Computed values

We ran GGA-PBE on LaFeSi (P4/nmm) and found that its lattice constant a is 4.091 Å and its lattice constant c is 7.226 Å. Experiment gives it a = 4.11, c = 7.16 Å (tetragonal layered 111-type, powder X-ray diffraction). We ran GGA-PBEsol on a copper atom occupying a hafnium lattice site in baddeleyite-type HfO<sub>2</sub> (site fraction 1/8) and found that its lattice constant a is 5.089 Å, its lattice parameter b is 5.121 Å, its lattice constant c is 5.277 Å, its average distance from the impurity site to the 7 nearest atoms is 2.132 Å and its per-atom volume change ΔV/V<sub>0</sub> is -0.933 %.